Calculated properties

| Formula | Symmetry | System | Theory | Result | experimental value |
|---|---|---|---|---|---|
| ordered Hf<sub>0.5</sub>Zr<sub>0.5</sub>S<sub>2</sub> | - | atomically thin sheet | HSE06@PBE | theoretical bandgap energy 2.05 eV | - |
| 1T-TaSe2 | P-3m1 | -1% biaxial strain in the (0001) plane | PBE+D3(BJ) | wavenumber of the lowest-lying optical phonon at the Brillouin zone centre (negative if imaginary) 156.6 cm⁻¹ | - |
| Al<sub>2</sub>GaIn<sub>3</sub>N<sub>6</sub> | Cm, monoclinic | - | DFT-PBEsol | m<sub>e</sub>* 0.12 m0 | - |
| PPbSY | P4/mmm, tetragonal | (001) plane strained biaxially by -1.2% | DFT-r2SCAN | ΔE vs. the undeformed cell 4.787 meV/atom; average in-plane normal stress (+ tensile, − compressive) -2.624 GPa | - |
| ZrTiO4 | C2/m | -1% biaxial strain in the (001) plane | PET-MAD-S 1.6+D3(BJ) (machine-learned potential) | average volume per atom 12.6 Å³ per atom | - |
| ordered ScGa<sub>0.5</sub>Al<sub>0.5</sub>O<sub>3</sub> | P-6m2, hexagonal | (0001) plane strained biaxially by -3% | SevenNet-l3i5 (machine-learned potential) | average volume per atom 10.6 Å³ per atom | - |
| SnSe (tin selenide) | - | atomically thin sheet | DFT-PBE | theoretical bandgap energy 0.93 eV | - |
| Y2Mn2O7 | Fd-3m | +0.75% biaxial strain in the (001) plane | DFT-PBEsol | average volume per atom 11.0 Å³ per atom | unstrained Y2Mn2O7 (Fd-3m): volume 11.03 Å³/atom (diffraction) |
| fcc palladium | - | (001) plane strained biaxially by -1% | LAK | density of electronic states g(E) within roughly 0.2 eV on either side of the Fermi level 2.165 states/eV per atom; average Fermi velocity 2.644 10⁵ m/s; ΔE vs. the undeformed cell 0.857 meV/atom; average in-plane normal stress (+ tensile, − compressive) -0.801 GPa | - |
| ZrGeO4 | Cmmm | - | TPSS | E<sub>f</sub> -2.49 eV atom⁻¹ | - |
| Sb<sub>2</sub>Te<sub>3</sub> (antimony telluride) | - | atomically thin sheet, isotropic in-plane strain of +3% | DFT-PBEsol | average nearest-neighbor distance 3.034 angstrom; thickness t measured between outermost atomic centres 7.114 angstrom; minimum distance from Sb to its nearest neighbors 3.004 angstrom; longest center-to-vertex distance in the Sb coordination polyhedron 3.155 angstrom | - |
| FeO<sub>2</sub>Se<sub>2</sub>Ta | P2/m, monoclinic | - | LDA+U | density of electronic states g(E) within roughly 0.4 eV on either side of the Fermi level 0.352 states/eV per atom; largest on-site spin moment 3.570 μB | - |